Calculated properties

| formula | symmetry | case | theory | result | measured |
|---|---|---|---|---|---|
| EuRhIr | Imma, #74 | - | the Hubbard-I limit (on PBEsol, with multiplets scaled to measurement) | Hubbard-I f-ion valence 3; Hubbard-I charge-transfer energy ΔCT (filled bands → f shell) 0.3 eV | - |
| TiTa2Co2Si3 | Cmcm | - | DFT-PBE | E_f -0.69 eV/atom | - |
| RbK₃Pt₂Te₄ | Pmm2, #25 | - | r²SCAN+rVV10 | mass density 5.65 g/cc; E_compound − E_competing phases 2 meV/atom; atomisation energy per atom 3.52 eV/atom | - |
| Li₃PS₄ | P4̄3m, #215 | - | DFT-r2SCAN | mass density 1.40 g/cc; E_compound − E_competing phases 11 meV/atom; atomisation energy per atom 3.56 eV/atom | - |
| CdCoVO₄ | Imma, #74 | - | DFT-r2SCAN | mass density 5.85 g/cc; atomisation energy per atom 4.92 eV/atom | - |
| Li2BeO2 | I-42d | - | DFT-r2SCAN | compression modulus 109 GPa | - |
| ScRh₃B₂ | P6/mmm, #191 | - | DFT-PBE | mass density 8.15 g/cc; E_compound − E_competing phases 27 meV/atom; atomisation energy per atom 6.29 eV/atom; electronic DOS g(EF) 0.45 per eV per atom | - |
| Fe2O3 | Cmc21 | - | r²SCAN+U | energy gain of noncollinear order over the lowest collinear state 0.0 meV per magnetic atom; energy lowering due to spin noncollinearity with the structure frozen 0.0 meV per magnetic atom; energy gain of noncoplanar order over the lowest coplanar or collinear state 0.0 meV per magnetic atom; energy gain ΔE of the lowest spin order identified, collinear or noncollinear, vs. the candidate's own order 0.0 meV per magnetic atom; net magnetic moment per magnetic atom with unconstrained spin directions 0.00 μ_B; magnetisation with non-collinear order allowed 0.00 T | - |
| MgCuAs | P4/nmm, #129 | - | DFT-HSE06 | calculated band gap Eg 0.21 eV | - |
| Ti₇Fe₉Si₂ | R3̄m, #166 | - | DFT-PBE | total magnetic moment per atom 0.55 Bohr magnetons per atom | - |
| ullmannite-type NiSbSe | - | - | DFT-r2SCAN | E_f -0.31 eV/atom | - |
| SbONCl8 | P1 | - | r²SCAN+D4 | total magnetic moment per atom 0.00 Bohr magnetons per atom | - |
| FeI₃ | R3̄c, #167 | - | r²SCAN+U | max. atomic moment 3.82 μ_B; magnetization 0.00 T; FM stabilisation energy against the most favourable competing order -109 meV per magnetic atom | - |
| Li₂FeAlO₄ | C222₁, #20 | - | r²SCAN+U | mass density 3.03 g/cc; E_compound − E_competing phases 44 meV/atom | - |
| NaY(CO3)2 | P-31c | - | DFT-r2SCAN | mass density 3.20 g/cc; E_compound − E_competing phases 10 meV/atom; atomisation energy per atom 6.02 eV/atom | - |
| NpAs₂ | P4/nmm, #129 | - | DFT-r2SCAN | mass density 9.78 g/cc; E_compound − E_competing phases 6 meV/atom; atomisation energy per atom 4.29 eV/atom; electronic DOS g(EF) 0.39 per eV per atom | - |
| CsCrCl3 | Cmcm | - | r²SCAN+U+rVV10 | volume per atom 27.3 Å3/atom | CsCrCl3 (P63mc): volume = 28.38 Å³/atom (diffraction) |
| CoReO₄ | Cmmm, #65 | - | r²SCAN+U+rVV10 | volume per atom 10.6 Å3/atom | - |
| Pb₂IF₃ | C2, #5 | - | DFT-r2SCAN | E_f -2.09 eV/atom | - |
| Na2LiMoF6 | P21/c | - | r²SCAN+U | E_f -2.98 eV/atom | - |
| Mn₂Rh₄AlGe | P4/nmm, #129 | - | DFT-r2SCAN | E_f -0.74 eV/atom | - |
| TlAuSe | Cmcm, #63 | - | DFT-PBE | E_f -0.26 eV/atom | - |
| LuOI | R3̄m, #166 | - | r²SCAN+rVV10 | compression modulus 42 GPa | - |
| Sr₇Mn₂O₁₁ | I4/mmm, #139 | double counting: following, kelvin: 600 | PBEsol+DMFT at 600 K | DMFT magnetic-ion character of the band-edge states (lesser of the two edge values, 0 if there is no gap or a broad band defines it) 72 % | - |
| EuMoN₂ | P6₃/mmc, #194 | - | DFT-PBE | compression modulus 213 GPa | - |
| Fr3SnBr5 | P63/mcm | - | r²SCAN+rVV10 | E_f -1.58 eV/atom | - |
| Pb₂PaO₄I | P4/mmm, #123 | - | r²SCAN+rVV10 | E_f -2.40 eV/atom | - |
| LiLu₂NbO₆ | P2₁/c, #14 | - | DFT-HSE06 | total magnetic moment per atom 0.00 Bohr magnetons per atom | - |
| Gd₃CoRh₂Sn₃ | P6̄2m, #189 | - | DFT-r2SCAN | E_f -0.74 eV/atom | - |
| NaFe₂O₄ | P1̄, #2 | - | r²SCAN+U | mass density 3.94 g/cc; E_compound − E_competing phases 56 meV/atom | - |
| K₂HfF₆ | P3̄m1, #164 | - | DFT-HSE06 | calculated band gap Eg 9.52 eV | - |
| wolframite-type MnReO4 | P2/c | - | DFT-HSE06 | calculated direct band gap 0.85 eV | - |